DFT results

With HSE06@PBE, we obtain for a neutral missing Se atom in ZnGa2S2Se2 in Cmm2, #35 (28-atom cell) a computed largest gap near EF of 2.193 eV and a computed energy separation between the highest filled and lowest empty states of 2.193 eV.
As measured, BiSbSe2Te (alloy, R-3m) has a band gap of 0.26 eV (5 K, onset of infrared transmittance). Calculations on BiSbSe2Te in P2/m, #10 with DFT (LDA) yield a computed largest gap near EF of 0.224 eV and a computed energy separation between the highest filled and lowest empty states of 0.224 eV.
In experiments on CoSb3 (Im-3), the band gap is 0.04 eV (from Shubnikov-de Haas data, p-type). Calculations on skutterudite CoSb3 with hybrid DFT (HSE06) yield a computed largest gap near EF of 0.659 eV and a computed energy separation between the highest filled and lowest empty states of 0.659 eV.
Calculations on a neutral Te vacancy (next to 3 Ga) in a sheet of InGaTe2 (36-atom cell) with DFT (PBEsol) yield a computed largest gap near EF of 0.487 eV and a computed energy separation between the highest filled and lowest empty states of 0.487 eV.
With HSE06@PBE, we obtain for a neutral O interstitial in W2S3Se in P3m1 (36-atom cell) a computed largest gap near EF of 0.858 eV and a computed energy separation between the highest filled and lowest empty states of 0.858 eV.
Experimentally, undoped Cs2AgInBr6 (Fm-3m) has an optical gap of 2.36 eV (powder, diffuse reflectance). Calculations on Se replacing Br in Cs2AgInBr6 in I4/mmm, #139 (1 in 18) with DFT (PBE) yield a computed largest gap near EF of 0.349 eV and a computed energy separation between the highest filled and lowest empty states of 0.000 eV.
Calculations on a neutral Si antisite on the Ge site (site 3 of 6) in ordered Ge0.75Si0.25 in P3m1, #156 (32-atom cell) with HSE06@PBE yield a computed largest gap near EF of 0.884 eV and a computed energy separation between the highest filled and lowest empty states of 0.884 eV.
With PBE+D3(BJ), we obtain for a neutral Ga antisite on the In site in In2GaAlO6 in P-6m2, #187 (30-atom cell) a computed largest gap near EF of 1.460 eV and a computed energy separation between the highest filled and lowest empty states of 1.460 eV.
With DFT (PBE), we obtain for HfZr3O8 in Pmm2 a computed largest gap near EF of 4.200 eV and a computed energy separation between the highest filled and lowest empty states of 4.200 eV.
Calculations on Te replacing Cl (7-fold site) in Cs2LiCl3 in P21/m, #11 (1 in 12) with DFT (LDA) yield a computed largest gap near EF of 2.917 eV and a computed energy separation between the highest filled and lowest empty states of 0.000 eV.
Calculations on Cu replacing Zn in Mg3Zn2CdO6 in P31m, #157 (1 in 6) with hybrid DFT (HSE06) (remark: doubtful) yield a computed largest gap near EF of 2.698 eV.
In the lab, undoped GeBi2Te4 (R-3m) shows a band gap of 0.18 eV. Calculations on Pb replacing Bi (site 1 of 2) in GeBi2Te4 in R3m, #160 (under -1.5% of biaxial strain in the (0001) plane (on the ordered crystal's own axes), 1 in 8) with rVV10 (remark: doubtful: the k-points may have missed a band edge, or a crossing of bands) yield a computed largest gap near EF of 0.302 eV.
Calculations on a sheet of Al2InGaTeSe3 with r2SCAN+rVV10 yield a computed largest gap near EF of 2.209 eV and a computed energy separation between the highest filled and lowest empty states of 2.209 eV.
Calculations on B replacing C in Na2CO3 in C2/m, #12 (12.5% B) with r2SCAN+D3(BJ)-ATM yield a computed largest gap near EF of 4.476 eV and a computed energy separation between the highest filled and lowest empty states of 0.332 eV.
Calculations on a neutral Mg vacancy in Mg2SSe in P-4m2 (32-atom cell) with DFT (LDA) yield a computed largest gap near EF of 2.357 eV and a computed energy separation between the highest filled and lowest empty states of 0.000 eV.
Calculations on a neutral missing Te atom in Mg3SSeTe in P3m1, #156 (54-atom cell) with HSE06@PBE yield a computed largest gap near EF of 2.150 eV and a computed energy separation between the highest filled and lowest empty states of 2.150 eV.
With DFT (PBE), we obtain for Pb replacing In (site 2 of 3) in In3Al2P4As in Cm, #8 (1 in 9) a computed largest gap near EF of 0.732 eV and a computed energy separation between the highest filled and lowest empty states of 0.000 eV.
With DFT (PBE), we obtain for CaMgF4 in Cmmm, #65 a computed largest gap near EF of 6.683 eV and a computed energy separation between the highest filled and lowest empty states of 6.683 eV.
With PBE+D3(BJ), we obtain for a neutral missing N atom (site 3 of 4) in alpha-Ge3N4 (28-atom cell) (remark: doubtful) a computed largest gap near EF of 0.635 eV.
With RPBE, we obtain for a neutral Ge antisite on the Si site in Sn2GeSiO8 in P2, #3 (48-atom cell) a computed largest gap near EF of 2.093 eV and a computed energy separation between the highest filled and lowest empty states of 2.093 eV.
With PBE+D3(BJ), we obtain for C replacing N (next to 2 Al and 2 In) in In2Ga2AlN5 in Imm2, #44 (10% C) (remark: doubtful: the moment doesn't fit the electron count, so bands are partly filled on this k-mesh) a computed largest gap near EF of 0.782 eV and a computed energy separation between the highest filled and lowest empty states of 0.000 eV.
Calculations on ordered Si0.875Ge0.125 in P-43m, #215 with PBE0@PBE yield a computed largest gap near EF of 1.542 eV and a computed energy separation between the highest filled and lowest empty states of 1.542 eV.
Calculations on zinc-blende GeC in F-43m, #216 with HSEsol yield a computed largest gap near EF of 2.348 eV and a computed energy separation between the highest filled and lowest empty states of 2.348 eV.
Calculations on Sr2CrO4Cl in Pbcm with PW91 yield a computed largest gap near EF of 2.357 eV and a computed energy separation between the highest filled and lowest empty states of 0.000 eV.